We ran PBE0 on LuZn2Hf2F15 [C222] and found that its theoretical least direct gap is 9.53 eV, its density is 4.46 g/cm³ and its energy above competing phases is 18 meV/atom.
We ran hybrid DFT (HSE06) on CsNbMoTe4 [Pbcm] and found that its theoretical band gap is 1.23 eV.
We ran r2SCAN+rVV10 on HgIBr (mercuric bromoiodide) [Cmc2_1] and found that its magnetic moment is 0.00 μB per atom.
We ran r2SCAN+U on Sr3Ni2O6 [R-3c] and found that its volume is 12.7 Å³ per atom.
When MgZnSiO4 [Imma] is calculated with DD-RSH-CAM with spin-orbit coupling, the theoretical excess of the least direct gap over the band gap by DD-RSH-CAM is 0.00 eV.
We ran r2SCAN+rVV10 on HgPo (mercury polonide) [P4_2/mnm] and found that its formation energy is 0.03 eV per atom.
We ran DFT (r2SCAN) on the (130) face of ScTi4C4O [P4_2/m] and found that its surface energy is 1.77 J/m².
We ran DFT (r2SCAN) on PbPt3O6 [Cmmm] and found that its density is 11.80 g/cm³, its energy above competing phases is 64 meV/atom and its cohesive energy is 4.41 eV/atom.
We ran DFT (r2SCAN) on the (001) surface of ScMo2C2H [Imm2] and found that its surface energy is 1.79 J/m².
When Cs2CuVTe4 [Pca2_1] (temperature: 300) is calculated with Boltzmann equation in r2SCAN, the mean lattice thermal conductivity in r2SCAN at 300 K is 0.19 W/(m K), the lattice thermal conductivity in its worst direction at 300 K by the Boltzmann equation in r2SCAN is 0.18 W/(m K), the ratio of the best direction's lattice thermal conductivity to the worst's at 300 K by the Boltzmann equation in r2SCAN is 1.21, the mean width of the phonons, as a share of their frequency, at 300 K by the Boltzmann equation in r2SCAN is 5.49 % and the share of the lattice thermal conductivity that is tunnelling between modes at 300 K by the Boltzmann equation in r2SCAN is 45.02 %.
When In5Mo2S4 [R-3m] is calculated with DFT (r2SCAN), the volume is 22.6 Å³ per atom.
We ran r2SCAN+U on CaCo2Sb2O8 [Cmc2_1] and found that its magnetic moment is 0.00 μB per atom.
When the (21-30) face of Fe2Ni [P-3m1] is calculated with DFT (r2SCAN), the work function is 4.46 eV.
We ran the Bethe-Salpeter equation for an X-ray absorption spectrum (on r2SCAN's bands) on BaY2(O2)F6 [C2/m] and found that its cross-section at the first peak of the O K edge by the Bethe-Salpeter equation is 5.80 Mb.
In experiments on CuScO2 (R-3m), the optical gap is 3.88 eV (3-layer polytype, powder, UV-vis absorption spectra). We ran hybrid DFT (HSE06) on delafossite copper scandium oxide [R-3m] and found that its theoretical least direct gap is 3.65 eV.
When MgNiP2O7 [C2] is calculated with r2SCAN+U, the largest atomic moment is 1.72 μB, the magnetisation is 0.00 T and the lead of parallel spins over the best other order is -1 meV per magnetic atom.
When Cs2Co3CuAs4 [C222] is calculated with DFT (r2SCAN), the density is 5.90 g/cm³, the energy above competing phases is 36 meV/atom, the cohesive energy is 3.42 eV/atom and the states at Fermi level is 0.52 per eV per atom.
When Cs2Sr2SbAsO6 [P2_1] (temperature: 300) is calculated with Boltzmann equation in r2SCAN, the mean lattice thermal conductivity in r2SCAN at 300 K is 0.55 W/(m K), the lattice thermal conductivity in its worst direction at 300 K by the Boltzmann equation in r2SCAN is 0.52 W/(m K), the ratio of the best direction's lattice thermal conductivity to the worst's at 300 K by the Boltzmann equation in r2SCAN is 1.09, the mean width of the phonons, as a share of their frequency, at 300 K by the Boltzmann equation in r2SCAN is 5.90 % and the share of the lattice thermal conductivity that is tunnelling between modes at 300 K by the Boltzmann equation in r2SCAN is 35.66 %.
When Ba4PdAs2 [I-42d] is calculated with r2SCAN+rVV10, the formation energy is -1.12 eV per atom.
We ran DFT (r2SCAN) on CsBeB3O6 [Pna2_1] and found that its electronic permittivity is 2.52, its lowest optical vibration at Γ is 50 cm⁻¹, its highest vibration at Γ, with the longitudinal shift is 1564 cm⁻¹ and its mean frequency of the polar vibrations is 125 cm⁻¹.
When Li2PdAu [P4/mmm] is calculated with DFT (r2SCAN), the phonon-limited resistivity at 300 K is 4.1 μΩ cm.
When the (10-13) face of CrHfAsO6 [P-31c] is calculated with r2SCAN+U, the surface energy is 1.53 J/m².
When YPd2Au [P4/mmm] is calculated with r2SCAN+rVV10, the formation energy is -0.87 eV per atom.
We ran r2SCAN+U on BiCu2O2(AsO4) [Pnma] and found that its bulk modulus is 103 GPa.
When TiGaSi [Cmcm] is calculated with DFT (r2SCAN), the volume is 15.0 Å³ per atom.
As measured, Lu2Hf2O7 (disordered fluorite, Fm-3m) has a density of 9.4 g/cm³ (approximate value). We ran DFT (r2SCAN) on Lu2Hf2O7 [C2/m] and found that its density is 7.92 g/cm³, its energy above competing phases is 129 meV/atom and its cohesive energy is 7.47 eV/atom.
We ran DFT (r2SCAN) on Mg6Pt5H7 [C2/m] and found that its bulk modulus is 101 GPa.
We ran DFT (r2SCAN) on AgThNSe [P4/nmm] and found that its magnetic moment is 0.00 μB per atom.
When BaLaThCuAu2Bi4 [Cc] is calculated with r2SCAN+rVV10, the magnetic moment is 0.00 μB per atom.
When AgAlTeS [Cc] is calculated with r2SCAN+rVV10, the magnetic moment is 0.00 μB per atom.
When VCoGa2 [Pnma] is calculated with DFT (r2SCAN), the bulk modulus is 117 GPa.
When LiFeAs (lithium iron arsenide) [P4/nmm] is calculated with DFT (r2SCAN), the largest atomic moment is 2.82 μB, the magnetisation is 0.00 T, the size of the spin polarisation at Fermi level is 0.00 % and the lead of parallel spins over the best other order is -121 meV per magnetic atom.